Calculated properties

HF at the β-Si3N4(0001) surface, 6.0 Si–H bonds and 6.0 NH per nm² (adsorbed without dissociation, 0.67/nm²) was studied in HSE06-D3//r2SCAN+rVV10 (remark: not checked against measurements), where its adsorption energy, defined as E(adsorbate/surface) − E(surface) − E(free adsorbate) equals -0.43 eV.
gaseous BCl2(NMe3) (name: dichloro(trimethylamine)boron) was studied in ωB97M-V//ωB97X-D3(BJ), where its B 2p character of the orbital vacated on vertical ionization equals 46 %, its Cl 3p character of the orbital vacated on vertical ionization equals 22 %, its B 2s character of the orbital vacated on vertical ionization equals 16 %, its fraction of the orbital vacated by vertical ionization not spanned by the occupied free-atom shells equals 11 % and its hole-orbital RMS radius (vertical ionisation) equals 1.7 Å.
Within r2SCAN+rVV10, lone manganese atom on a free-standing one-layer 1T-PtS2 membrane with one missing S atom in the top face (remark: not checked against measurements; from below, a trap on the path costs more to leave) is found to have an out-of-plane diffusion barrier across the sheet from the top side, from the landing site of 1.98 eV and a penetration barrier from below, relative to the landing site of 1.38 eV.
An O atom (bonded to 4 In; 2.75 Å from the defect) at an O vacancy (charge +2; the missing O was bonded to 4 In; nearest metals In at 2.3 Å, In at 2.3 Å, In at 2.5 Å, In at 3.0 Å and In at 3.2 Å) in amorphous indium gallium oxide with an atomic In:Ga ratio of 3:1 was studied in LAK on r2SCAN geometries (remark: such values missed their lab check; a learned potential made the glass; includes a lasting rearrangement of the glass), where its ¹⁷O quadrupole coupling C_Q (eQV_zz/h) equals -1.93 MHz.
Within r²SCAN, AuAl2 [#225] (fluorite lattice, pulled along [100], free to deform laterally and in shear) (remark: past the first instability in r2SCAN) is found to have an interatomic distance for the most elongated Al–Al neighbor pair under 17.5% tensile strain of 3.528 Å, an interatomic distance for the most elongated Al–Al neighbor pair under 20% tensile strain of 3.603 Å, an interatomic distance for the most elongated Al–Al neighbor pair under 22.5% tensile strain of 3.678 Å, an interatomic distance for the most elongated Al–Al neighbor pair under 25% tensile strain of 3.753 Å, an interatomic distance for the most elongated Al–Al neighbor pair under 27.5% tensile strain of 3.829 Å and an interatomic distance for the most elongated Al–Al neighbor pair under 30% tensile strain of 3.904 Å.
Within r²SCAN, Hf on Ge's site in rutile GeO2 [P42/mnm] (neutral) is found to have a nearest-neighbor Hf–O distance (2 O atoms) of 2.02 Å, a harmonic hafnium–oxygen stretch constant for the 2 closest oxygen atoms of 9.9 eV/Å², an interatomic distance r(Hf–O) to the 3rd through 6th closest O atoms of 2.02 Å and a k_stretch(Hf–O) for the 3rd–6th nearest O of 10.6 eV/Å².
A substitutional W impurity at the Hf site in monoclinic HfO2 (net magnetization 2 μB (q = -2), 1 μB (q = -3), metastable geometry for q = -2) was studied in HSE (remark: one charge is never the lowest (negative U); the same atoms are lower as another defect; one vibration describes it poorly; from an extrapolated curve; such values missed their lab check), where its Huang-Rhys parameter for charge state -3, from the relaxed geometry of charge state -2 equals 81.
F_O in low-density a-InGaZnO4 (5.53 g/cm³) (O position with first-shell Zn at 1.84, 1.87 Å and In at 2.11 Å in the undefected host, EF at the CB minimum, (1/2)F2 and (1/2)O2 as energy references) was studied in HSE (remark: a learned potential made the glass; not checked against measurements; one site in one model; may include the glass's own relaxation; includes a lasting rearrangement of the glass), where its E_f (q = +1) equals -1.24 eV.
Within PBEsol on r2SCAN geometries, interstitially incorporated Na in amorphous In2O3 (charge: +1, configurational average over supercells) (remark: not checked against measurements; a learned potential made the glass) is found to have a barrier for 10 Å migration out of its deepest site of 2.02 eV.
Within harmonic transition-state theory on r2SCAN+rVV10//rev-vdW-DF2, the elementary step CF3* + * → CF2* + F* on Ru(0001) (remark: the same calculation in rev-vdW-DF2 missed its lab check on barriers) is found to have a log10 of the forward rate constant in s⁻¹ at 200 °C of 11.6, a log10 of the forward rate constant in s⁻¹ at 300 °C of 11.8, a log10 of the forward rate constant in s⁻¹ at 400 °C of 12.0 and a log10 of the backward rate constant in site⁻¹ s⁻¹ at 300 °C and unit coverages of 6.2.
Li on Ga's site next to O on N's site in wurtzite GaN [P63mc] (in its lowest form at each charge) was studied in DD-r2SCAN (remark: not checked against measurements), where its E(0/1+) - E_VBM equals 0.43 eV, its pressure coefficient of the (+1/0) transition level relative to the valence band maximum equals -10 meV/GPa and its pressure coefficient of EC − ε(+1/0) equals 48 meV/GPa.
Within transition-state theory on r2SCAN+rVV10, the reaction GeH4(g) → GeH3* + H* (dissociative adsorption) at the two atoms of one dimer (bare Si and bare Si) on adsorbate-free Si(001)-(2×1) strained biaxially by −3.0% in the surface plane (periodic surface cell, 2.22 nm²) (remark: this method missed its lab check on barriers) is found to have a log10 k (s⁻¹) for barrier crossing from the adsorbed state, 800 °C of 10.4 and a log10 k (s⁻¹) for barrier crossing from the adsorbed state, 1000 °C of 10.6.
Within HSE06 on r2SCAN geometries, 1/3[2-1-10](0001) slip in ZnS [#186] (shuffle-set slip) (remark: not checked against measurements) is found to have an unstable SFE with out-of-plane relaxation only of 954 mJ/m².
MoCl5 adsorbed on a full inhibitor layer of butanethiol (bound by BuSH + OH* → C4H9S* + H2O; 5.6 per nm²), less one molecule per cell, on Cu2O(100) surface bearing 5.6 bridging OH groups per nm², representing the native oxide of copper (1.43 nm² supercell, gas pressure 10 Pa) was studied in transition-state theory on optB88-vdW//r2SCAN+rVV10 (remark: not checked against measurements; with estimated vibrations), where its common logarithm of the fraction of sites occupied by the intact molecule at equilibrium at 400 °C, disregarding reactions equals -5.4.
Within transition-state theory on RPBE//r2SCAN+rVV10, the reaction NH3(g) → NH2* + H* (dissociative adsorption) at the two atoms of one dimer (bare Ge and bare Ge) on otherwise H-terminated Ge(001)-(2×1) (periodic surface cell, 2.56 nm²) (remark: r2SCAN+rVV10 missed its lab check on barriers) is found to have a decadic logarithm of the rate per available site in 1/s, from the gas phase over the barrier, at 1 Torr and 300 °C of -3.2, a decadic logarithm of the rate per available site in 1/s, from the gas phase over the barrier, at 1 Torr and 400 °C of -2.4, a decadic logarithm of the rate per available site in 1/s, from the gas phase over the barrier, at 1 Torr and 500 °C of -1.8, a log10 k (s⁻¹) for barrier crossing from the adsorbed state, 300 °C of 2.0, a log10 k (s⁻¹) for barrier crossing from the adsorbed state, 400 °C of 3.5 and a log10 k (s⁻¹) for barrier crossing from the adsorbed state, 500 °C of 4.6.
Within rev-vdW-DF2, a (1 1 0)-oriented IrSi surface [#62] (outer planes as cut: Ir2/Si/Si/Ir2 at depths of 0.0/0.5/0.9/1.4 Å, axes: 5.6 × 3.3 × 6.3 Å) (remark: not checked against measurements) is found to have a WF of 5.07 eV. Experimentally, IrSi (Pnma) has a work function of 5.08 eV (photoemission in UHV).
Within RPBE on r2SCAN geometries, Zn on Ir's site at the top of the slip by 1/6[11-2] on (111) in Ir [Fm-3m] (remark: not checked against measurements) is found to have a segregation energy at the site closest to the fault plane (negative = bound) of -0.172 eV.
A metal with a share of the trapped electrons at an O vacancy (charge 0) in a-In–Ga–Zn–O with cation ratio In:Ga:Zn = 1:1:4 was studied in r²SCAN (remark: such values missed their lab check, which had only other elements; a learned potential made the glass; some sites may ionize in a larger cell), where its mean abs(C_Q) of ¹¹⁵In over 6 sites where the atom is In equals 222 MHz, its lower end of the range of ¹¹⁵In C_Q magnitudes at 6 indium sites equals 104 MHz, its highest absolute value of C_Q(¹¹⁵In) across 6 sites occupied by indium equals 367 MHz and its 1σ variation over 6 In sites in the unsigned ¹¹⁵In NMR quadrupolar coupling C_Q equals 99 MHz.
Within r²SCAN, an O atom (neighbours In at 2.08 Å (which has 5 O), In at 2.16 Å (5 O), In at 2.17 Å (7 O), In at 2.38 Å (7 O); 2.75 Å from the defect) at an O vacancy (charge +1; the missing O was bonded to 4 In; nearest metals In at 1.9 Å, In at 2.1 Å, In at 2.3 Å, In at 2.5 Å and Ga at 3.4 Å) in amorphous indium gallium oxide with an atomic In:Ga ratio of 2:1 (remark: not checked against measurements; a learned potential made the glass; it may ionize in a larger cell; this form is never the stable one in HSE06) is found to have a ¹⁷O a_iso of -35.4 MHz, a smallest-magnitude ¹⁷O A-tensor principal component of -28.8 MHz, a principal value of A(¹⁷O) with the second-largest magnitude of -29.2 MHz and an oxygen-17 principal hyperfine parameter A of largest magnitude of -48.1 MHz.
the aqueous cleavage of the Ga-As bond of GaCl2(H2O)-AsH2 (a cluster model of GaAs) by acid hydrolysis with H3O⁺ (3 further explicit waters, etchant at 1 mol/L, hydrolysis) was studied in PBE0-D3(BJ)/SMD//B3LYP-D4 (remark: this method missed its lab check; the metal has fewer neighbors than in many solids, so may react far more easily than its film; the metal may hold too few waters; ωB97M-V's barriers on metals are below measured ones), where its ΔG‡ at 25 °C (maximum rise in G from the reactants or any prior minimum) equals 50.5 kJ mol⁻¹ and its base-10 logarithm of the per-bond Eyring rate in s⁻¹ at 25 °C and an etchant concentration of 1 mol L⁻¹ equals 3.9.
zinc blende AlN with Zn on 16.7% of the cation sites and Hf on 16.7% of the cation sites (stress-free, one quasi-random Al32Zn8Hf8N48 cell) was studied in r2SCAN+rVV10 (remark: not checked against measurements), where its relative energy with respect to the wurtzite phase equals 32.5 meV per formula unit.
an intermediate of the gas-phase protolysis IrF6 + HI → IrF5I + HF (quartet, whose only reacting bonds are the old Ir-F and the new H-F) was studied in ωB97M-V//ωB97X-D3(BJ) (remark: not checked against measurements; strong spin-orbit coupling is left out), where its enthalpy relative to the separated reactants at 298 K equals -80.6 kJ mol⁻¹.
Within r²SCAN, an O atom (neighbours Zn at 1.96 Å (which has 4 O), Zn at 2.01 Å (4 O), Zn at 2.12 Å (5 O), In at 2.21 Å (6 O); H at 2.19 Å; 2.19 Å from the defect) at interstitial H (charge 0; as H on metal; nearest metals Zn at 1.9 Å, Zn at 2.2 Å, Zn at 2.7 Å, Zn at 2.7 Å and Zn at 2.9 Å) in amorphous In-Zn oxide (In:Zn = 1:3) (remark: a learned potential made the glass; this form is never the stable one in HSE06) is found to have a ¹⁷O a_iso of -61.0 MHz, a smallest-magnitude ¹⁷O A-tensor principal component of -36.0 MHz, a principal value of A(¹⁷O) with the second-largest magnitude of -36.0 MHz and an oxygen-17 principal hyperfine parameter A of largest magnitude of -111 MHz.
Within HSE06 (relaxed in HSE06), interstitial O in amorphous In-Ga oxide (In:Ga = 1:2) (at a site where it rests at charge 0 as a peroxide ion, with O bonded to Ga at 1.95 Å, In at 2.20 Å, and O bonded to Ga at 2.02 Å, In at 2.17 Å) (remark: a learned potential made the glass; not checked against measurements, and a related check on crystals missed; one site in one model) is found to have an effective correlation energy U of -0.64 eV.